| formula | space group | expt. | theory | result |
|---|---|---|---|---|
| ReW2Ta | Pnma | - | GGA-PBE | magnetization M 0.00 μ_B/atom |
| LiSrP | P-6m2 | - | HSE06 hybrid DFT | theoretical minimum direct energy gap 1.77 eV; mass density 3.11 g/cm³ |
| KBe2BO3F2 | R32 | volume 11.78 Å³/atom (diffraction) | r2SCAN+rVV10, at 300 K with vibrations | vibrationally corrected r²SCAN volume at 300 K 11.55 Å3/atom |
| MoMn2MgO6 | R3 | - | r2SCAN meta-GGA | largest local moment 3.99 μB; ferromagnetic stabilization energy relative to the lowest competing magnetic order -46.6 meV per magnetic atom |
| HBO | Pca21 | - | r2SCAN meta-GGA | magnetization M 0.00 μ_B/atom |
| Zr2Cs5Br2F11 | C2/m | - | r2SCAN meta-GGA | mass density 3.69 g/cm³; decomposition energy (negative if stable) 49 meV/atom; cohesive energy Ec 4.72 eV/atom |
| SnPtMnLi | F-43m | - | r2SCAN meta-GGA | magnetization M 1.03 μ_B/atom |
| Cu2CsI2Br | Cmcm | - | r2SCAN+rVV10 | enthalpy of formation -0.78 eV/atom |
| LuO(NO3) | Pcca | - | r2SCAN+D4 | average volume per atom 11.1 Å3/atom |
| Sr2PbO4 | Pbam | optical gap 1.75 eV (roughly, at room temperature, by diffuse reflectance, on a powder) | GGA-PBE | theoretical minimum direct energy gap 1.55 eV |
| Rb2MgBeF6 | Fm-3m | - | GGA-PBE | magnetization M 0.00 μ_B/atom |
| Be2ZnO3 | Imm2 | - | r2SCANh | theoretical energy band gap 4.94 eV |
| ZrScCaN3 | P3m1 | - | HSE06 hybrid DFT | theoretical minimum direct energy gap 2.23 eV |
| GaPdLu | P-62m | - | r2SCAN meta-GGA | DOS(EF)/(mean DOS on the fuller side) 1.39; mean DOS on the fuller side of the Fermi level 0.49 per eV per atom |
| HfLi8O6 | R-3 | - | r2SCAN meta-GGA | mass density 4.17 g/cm³; cohesive energy Ec 4.80 eV/atom |
| Bi2AuBa5 | I4/mcm | - | GGA-PBE | mass density 6.33 g/cm³; decomposition energy (negative if stable) 71 meV/atom; cohesive energy Ec 2.93 eV/atom; DOS(EF) 0.96 per eV per atom |